Calculated properties

GGA-PBE run on 6H-ZnS (P63mc), (10-10) surface, 7.8 Å film finished: ionization potential (IP) = 5.1 eV; vs measured: ZnS (phase not stated): ionisation energy 7.5 eV
rSCAN run on tetragonal potassium indium telluride (KInTe2) (I4/mcm), (1 0 1) surface, thickness t = 5.7 Å finished: ionization potential (IP) = 4.7 eV
GGA-PBE run on orthorhombic ordered Hf0.5Zr0.5N (1 0 0) (Pmmn), thickness t = 4.7 Å finished: work function = 3.6 eV
HSE06@PBE run on m-ZrO2 (0 0 1), thickness t = 8.0 Å finished: calculated Eg = 5.8 eV; vs measured: bulk ZrO2 (P21/c): band gap 5.3 eV